Crystal & Symmetry & System & Functional & Remark & Volume [Å^3/atom] & experiment \\
\hline
BaPd$_2$Ga & R$\bar{3}$m & - & SevenNet-0 (machine-learned potential) & - & 24.2 & - \\
Mn$_2$CoIrPt$_4$ & P4/mmm & superlattice, 2/2 stacking & GGA-PBEsol & not the ground state & 13.7 & - \\
BaPtSnGe2 & I4mm & - & GGA-PBEsol & - & 22.9 & - \\
BaPt$_2$Ag$_2$Au & Cccm & - & r2SCAN+rVV10 & - & 20.6 & - \\
Pb$_2$Sb$_2$O$_4$ICl & Amm2 & - & MS2 & - & 20.2 & - \\
La2CuAuIn2Ga4 & Pmm2 & 1 + 1 superlattice & PET-MAD-S 1.6 (machine-learned potential) & - & 21.3 & - \\
BaSrNi2Sn2 & P21/m & 2 + 2 superlattice & SevenNet-0 (machine-learned potential) & - & 26.7 & - \\
ordered Mg$_{0.5}$Zn$_{0.5}$O & P4/mmm & superlattice, 1/1 stacking & PBEsol0 & - & 9.3 & - \\
rock-salt CdS & Fm-3m & - & SevenNet-l3i5 (machine-learned potential) & - & 20.9 & CdS (F-43m): volume 24.81 Å³/atom (diffraction) \\
Hf$_4$In & Immm & - & r²SCAN & - & 22.1 & - \\
MnFe$_2$Si & P4/mmm & - & PET-OMat-S (machine-learned potential) & - & 11.5 & MnFe2Si (Fm-3m): volume 10.92 Å³/atom (diffraction) \\
Rb$_4$CuAgP$_2$ & C2/m & superlattice, 1/1 stacking & GGA-PBEsol & - & 29.1 & - \\
CaUSi4 & Pmma & 2 + 2 superlattice & PET-OMat-S (machine-learned potential) & not the ground state & 18.9 & - \\
HfZrN & P2/m & - & r²SCAN & - & 15.9 & - \\
CsKTl$_2$Pb$_2$ & P4mm & - & r²SCAN & - & 40.0 & - \\
Zn2VS4 & I-4 & - & GGA-PBEsol & - & 20.2 & - \\
Co6NiPt & P4/mmm & 1 + 1 superlattice & GGA-PBEsol & - & 11.1 & - \\
Nb$_6$AlSb & F4$_1$32 & superlattice, 2/2 stacking & OFR2 & - & 17.6 & - \\
ZrTaC$_2$ & R$\bar{3}$m & superlattice, 1/1 stacking & GGA-PBEsol & - & 11.7 & - \\
CoNiFeCu & Pmm2 & superlattice, 1/1 stacking & EAM (force field) & - & 11.4 & - \\
InGa$_3$N$_2$As$_2$ & P$\bar{4}$m2 & - & GGA-PBEsol & - & 17.3 & - \\
RuWO$_4$ & P$\bar{4}$2$_1$m & superlattice, 2/2 stacking & GGA-PBEsol & - & 10.7 & - \\
SrCaAg$_2$As$_2$ & P$\bar{3}$m1 & - & GGA-PBEsol & - & 22.9 & - \\
SrCaPt4Sb4 & P4/nmm & 2 + 2 superlattice & r²SCAN & - & 23.1 & - \\
RhCu$_3$ & I4/mmm & - & GGA-PBEsol & - & 12.0 & - \\
B19 WIr & Pmma & - & GGA-PBEsol & - & 14.7 & volume 14.78 Å³/atom (diffraction) \\
AgLaPt2Al2 & P-3m1 & - & r²SCAN & - & 19.3 & - \\
NiAs-type IrSn & P63/mmc & - & GGA-PBEsol & - & 19.1 & volume 19.05 Å³/atom (diffraction) \\
RbKO2 & Aem2 & 1 + 1 superlattice & SevenNet-0 (machine-learned potential) & - & 21.3 & - \\
MgNbFeCo & P4/mmm & superlattice, 2/2 stacking & MACE-MPA-0 (machine-learned potential) & - & 14.0 & - \\
Ta$_4$Nb$_2$Mo$_3$W$_3$ & R$\bar{3}$m & superlattice, 1/1 stacking & GGA-PBEsol & - & 17.2 & - \\
Nb$_3$Tl & Pm$\bar{3}$n & - & GGA-PBEsol & - & 18.4 & volume 18.58 Å³/atom (diffraction) \\